| crystal | space group | case | theory | result | experiment |
|---|---|---|---|---|---|
| cubic BAs | - | +2.4% uniaxial strain along [111] | LDA | atomic volume 13.6 Å3/atom | unstrained BAs (F-43m): volume 13.63 Å³/atom (diffraction) |
| trigonal AlBN2 | P3m1, trigonal | - | GLLB-SC | calculated bandgap 6.83 eV | - |
| Nb | Im-3m | -0.75% biaxial strain in the (001) plane | EAM (force field) | strain-induced change in total energy 1.495 meV atom⁻¹; half-trace of the in-plane stress tensor (compression negative) -1.799 GPa | - |
| tetragonal MgZnO2 | P4/mmm, tetragonal | - | PET-OMAD-S (machine-learned potential) | atomic volume 9.6 Å3/atom | - |